DFT results

- BeHgS2 (space group P3m1): DFT-PBEsol D_calc 5.918 g/cc, ⟨dNN⟩ 2.194 Å, unit-cell edge length a 3.714 Å, c 6.429 Å, average distance from the Hg site to its 4 nearest neighbors 2.499 Å
- hexagonal NiSe (space group P63/mmc): RPBE theoretical energy band gap 0.00 eV
- HfPd2Al (space group Fm-3m), using the HfCu2Al cell parameters: PET-OMAD-S (machine-learned potential) longitudinal sound speed in the polycrystalline material 5.049 km/s, transverse elastic wave velocity in the polycrystal 1.851 km/s, Debye temperature from elastic constants 256.9 K; vs lab value: unstrained HfPd2Al (cubic Heusler, Fm-3m): Debye temperature 177 K (calorimetric, heat capacity)
- nickeline (NiAs) (space group P63/mmc): PET-OMAD-S (machine-learned potential) K0 143 GPa
- vacancy-ordered double perovskite Cs2WCl6: PET-MAD-S 1.6 (machine-learned potential) E_form -1.63 eV per atom; vs lab value: formation enthalpy -1446 kJ/mol, or -1.665 eV/atom (298 K, combustion calorimetry)
- ScInAlN3 (space group P3m1): PET-OMAD-S (machine-learned potential) (remark: without LO-TO splitting) highest-frequency Γ mode without LO–TO splitting 665 cm^-1
- KH (space group Fm-3m): DFT-PBE (remark: without LO-TO splitting) highest-frequency Γ mode without LO–TO splitting 450 cm^-1
- AuIn2 (space group Fm-3m), +0.5% uniaxial strain along [001]: DFT-r2SCAN near-Fermi-level density of states (DOS, window half-width ≈ 0.2 eV) 0.329 states/eV per atom, mean Fermi velocity ⟨vF⟩ 12.14 10⁵ m/s, E_strain -0.007 meV atom⁻¹, axial stress under uniaxial loading (tensile positive) 0.110 GPa
- rhombohedral GeTe, biaxially strained by +0.75% in the (0001) plane: DFT-r2SCAN mean atomic volume 28.1 Å3/atom; vs lab value: unstrained GeTe (Fm-3m): volume 27.16 Å³/atom (diffraction)
- rock-salt RbCl, pressurized to 0.5 GPa: DFT-PBE theoretical energy band gap 4.93 eV; vs lab value: RbCl (rocksalt, Fm-3m) at ambient pressure: band gap 8.2 eV (80 K, direct, Γ15(3/2)-Γ1 interband threshold, optical absorption)
- cubic SrF2 (space group Fm-3m), -1.5% biaxial strain in the (110) plane: WC CBM effective mass 0.51 m_0
- MgZnTe2 (space group P-4m2): PET-OMAD-S (machine-learned potential) G_Hill 16.04 GPa, polycrystalline Young's modulus (Hill) 42.59 GPa, maximum zone-centre vibrational frequency of the computational cell 270.0 cm^-1, ΔH_mix relative to ZnTe (F-43m) and MgTe (F-43m) 17.35 meV atom⁻¹, Poisson's ratio νH in the Hill approximation 0.328, longitudinal sound speed in the polycrystalline material 3.656 km/s
- CaCN2 (space group R-3m): PET-MAD-S 1.6 (machine-learned potential) E_form -1.08 eV per atom; vs lab value: formation enthalpy -352 kJ/mol (298 K)
- graphite (C) (space group P63/mmc), at 8 GPa: rev-vdW-DF2 K0 221 GPa; vs lab value: C (graphite, P63/mmc) at ambient pressure: bulk modulus 33 GPa (298 K)
- rhombohedral BaTiO3, uniaxial strain ε = +1.5% along [0001]: DFT-PBEsol ⟨ε⊥⟩ -0.176 %
- Ba (space group Im-3m), +2.4% uniaxial strain along [111], other dimensions held: DFT (LDA) resistivity–mean free path product in the basal plane 21.92 10⁻¹⁶ Ω m², ρλ along the c-axis 21.66 10⁻¹⁶ Ω m², E_strain 3.417 meV atom⁻¹, axial stress under uniaxial loading (tensile positive) 0.873 GPa